At the PET-MAD-S 1.6 (machine-learned potential) level, K4 O6 S1 Se1 in P3m1, #156 shows a V/N of 18 Å³ per atom.

At the HSEsol level, α-iron disilicide (uniaxial strain ∥ [001]: +1%) (remark: without LO-TO splitting) shows a highest Γ-point phonon frequency of 571 cm^-1.

At the PBEsol level, RbAgZnO2 in I4mm shows a heat of formation of -0.7 eV per atom.

At the v2-sregTM level, Cd3Al2Se6 in R3 shows an electron effective mass m* of 0.18 m₀.

At the r2SCAN level, SrBrCl in P4/mmm (2 + 2 superlattice) shows a direction-averaged lattice contribution to the thermal conductivity at 300 K of 1.476 W m-1 K-1, a phonon thermal conductivity κph in the plane normal to c at 300 K of 1.584 W m-1 K-1, a lattice thermal conductivity parallel to c (300 K) of 1.259 W m-1 K-1 and a directionally averaged lattice thermal conductivity at 300 K without isotope scattering of 1.478 W m-1 K-1.

According to r2SCAN, H6 In1 Na1 Ru1 in P312, #149 has a lowest Γ-point phonon frequency excluding acoustic modes (imaginary reported as negative) of 108.7 cm^-1.

According to r2SCAN, Se4 Tl3 V1 in I-43m, #217 (biaxial ε∥ = +4.5%, (111) plane) has a static k value of 24.

According to r2SCAN+SOC, Au2 Ba2 Sn1 in Immm, #71 (biaxial ε∥ = +3%, (100) plane) has an electronic DOS in a window of about ±0.2 eV centered on the Fermi energy of 0.323 states/eV per atom and an average in-plane stress (tensile positive) of 1.777 GPa.

At the PBEsol level, Ag4 As2 Ba1 in R-3m, #166 (remark: without LO-TO splitting) shows a highest Γ-point phonon frequency of 163 cm^-1.

At the rVV10 level, Ga1 In3 S2 Se2 in Cm, #8 (pressurized to 6 GPa) shows a lowest Γ-point phonon frequency excluding acoustic modes (imaginary reported as negative) of 42.51 cm^-1.

According to PET-OMat-S (machine-learned potential), trigonal barium disilicide in P-3m1, #164 (uniaxial strain ∥ [0001]: +2.4%) (remark: without LO-TO splitting) has a highest Γ-point phonon frequency of 401 cm^-1. In experiments on BaSi2 (orthorhombic, Pnma), the highest zone-centre phonon is 486 cm⁻¹ (film, Raman microscopy).

According to PET-OMAD-S (machine-learned potential), Nb1 V2 Zn3 in C2/m, #12 has an isotropic shear modulus μ (Hill approximation) of 48.56 GPa, a Young's modulus (Voigt–Reuss–Hill average) of 131.7 GPa, an isotropic Poisson ratio (VRH) of 0.356, a longitudinal wave speed cL in a polycrystal of 5.279 km/s, a transverse acoustic velocity vT in polycrystalline form of 2.495 km/s and an elastic-constant Debye temperature TD of 347.9 K.

According to rVV10, As1 Co1 O4 in C2/m, #12 (pressurized to 6 GPa) (remark: without LO-TO splitting) has a highest Γ-point phonon frequency of 639 cm^-1.

At the PET-OMat-S (machine-learned potential) level, Fe2 Ni1 Sn1 in F-43m, #216 shows a heat of formation of 0.0 eV per atom.

According to PBEsol+U, Ba1 Bi1 O6 Ta1 in P312, #149 has a calculated direct gap Eg,dir of 1.464 eV.

According to EAM (force field), L10 FePt in P4/mmm has a lowest Γ-point phonon frequency excluding acoustic modes (imaginary reported as negative) of 160.7 cm^-1.

At the HSE06+D3(BJ) level, Se8 Sn3 Ti1 in P2/m, #10 (uniaxial strain ∥ [100]: +3.6%) shows a V/N of 24 Å³ per atom.

At the r2SCAN+D3(BJ) level, AlLa in Pm-3m (on the lattice of MgLa) shows an electronic DOS in a window of about ±0.2 eV centered on the Fermi energy of 0.372 states/eV per atom, an avg. Fermi velocity vF of 5.156 10⁵ m/s, an unscreened plasma energy averaged over polarisation directions of 3.118 eV and a directionally averaged resistivity–mean free path product of 33.65 10⁻¹⁶ Ω m².

According to HSE06@PBE, cubic cesium cadmium chloride has a calculated direct gap Eg,dir of 3.599 eV. When CsCdCl3 (P63/mmc) is measured, the optical gap is 4.75 eV (optical absorption).

At the PBEsol level, Cu2InAlSe4 in I-4 shows a single-crystal elastic constant C33 of 88.25 GPa, a single-crystal elastic constant C44 of 35.16 GPa, an isotropic Poisson ratio (VRH) of 0.333, a longitudinal wave speed cL in a polycrystal of 4.351 km/s, a transverse acoustic velocity vT in polycrystalline form of 2.179 km/s and an elastic-constant Debye temperature TD of 257.0 K.

At the HSE06 level, Ge1 La1 Rh1 Y1 in Amm2, #38 shows a transverse acoustic velocity vT in polycrystalline form of 2.333 km/s and an elastic-constant Debye temperature TD of 269.2 K.

According to PBEsol, Al3B3P4As2 in P3m1 has a heat of formation of -0.1 eV per atom.

According to PBEsol, Au2 Zn3 in R-3m, #166 has a calculated energy band gap of 0.0 eV.

According to r2SCAN+D3(BJ), GeSSe in P3m1 (remark: without LO-TO splitting) has a highest Γ-point phonon frequency of 389 cm^-1.